First-principles data

We ran Stillinger-Weber (force field) on a nanosheet of ordered W$_{0.5}$Mo$_{0.5}$S$_{2}$ (+1% biaxial strain in its plane) and found that its energy relative to the unstrained cell is 2.494 meV/atom and its mean in-plane stress, positive in tension is 1.382 N/m.

We ran CHGNet 0.3.0 (machine-learned potential) on tetragonal ordered Hf$_{0.5}$Zr$_{0.5}$O$_{2}$ [P4/mmm, No. 123] and found that its volume is 11.1 Å³/atom.

We ran DFT (PBE) on trigonal Ge1 Si3 Sn2 [P3m1, No. 156] and found that its lattice constant a is 4.189 Å, its lattice constant c is 10.23 Å, its density is 4.213 g/cm³ and its mean distance to the nearest neighbour is 2.461 Å.

We ran DFT (r2SCAN) on monoclinic Mg2 Nb1 O6 Y1 [Cc, No. 9] (remark: doubtful) and found that its hole mass (harmonic mean over directions) is 3.860 m_e.

When monoclinic ordered AlAs$_{0.6}$Sb$_{0.4}$ [C2, No. 5] is calculated with PET-OMAD-S+D3(BJ) (machine-learned potential), the volume is 24.4 Å³/atom.

We ran DFT (r2SCAN) on NiZnSe2 [R-3m] (-2.4% biaxial strain in the (0001) plane) and found that its volume is 16.5 Å³/atom.

We ran DFT (r2SCAN) on a nanosheet of Al5 In1 Se3 Te3 (remark: doubtful) and found that its electron affinity is 3.49 eV.

When trigonal Cd3 Se2 Te1 [P3m1, No. 156] (P3m1 order with 33% unlike pairs) is calculated with DFT (PBEsol), the volume is 30.2 Å³/atom.

We ran SevenNet-0 (machine-learned potential) on orthorhombic Co1 Mn1 Ni1 Pt1 [Pmm2, No. 25] (+1% biaxial strain in the (100) plane) and found that its volume is 12.4 Å³/atom.

When orthorhombic Hg1 Mn2 Sn1 [Pmmm, No. 47] (+3% biaxial strain in the (100) plane) is calculated with MACE-MPA-0 (machine-learned potential), the energy relative to the unstrained cell is 7.292 meV/atom and the mean in-plane stress, positive in tension is 2.224 GPa.

We ran revPBE on trigonal ordered Cd$_{0.5}$Zn$_{0.5}$O [P3m1, No. 156] (-1.5% biaxial strain in the (0001) plane) and found that its energy relative to the unstrained cell is 2.424 meV/atom and its mean in-plane stress, positive in tension is -1.967 GPa.

When rhombohedral ordered CdS$_{0.4}$Se$_{0.4}$Te$_{0.2}$ [R3m, No. 160] is calculated with RPBE, the volume is 31.1 Å³/atom.

When Hf2CoNi3Si4 [C222] is calculated with WC, the magnetic moment is 0.08 μB/atom.

Experiment gives TiC (Fm-3m) a volume of 10.13 Å³/atom (diffraction). We ran DFT (PBE) on B1 titanium(IV) carbide and found that its volume is 10.2 Å³/atom.

When orthorhombic ordered Sr$_{0.5}$Ca$_{0.5}$TiO$_{3}$ [Imm2, No. 44] is calculated with DFT (LDA), the calculated smallest direct gap is 2.353 eV.

Measurements on MnF2 (P42/mnm) find a band gap of 9.0 eV (rutile). We ran PBE+U on rutile MnF2 [P42/mnm] and found that its calculated band gap is 3.76 eV.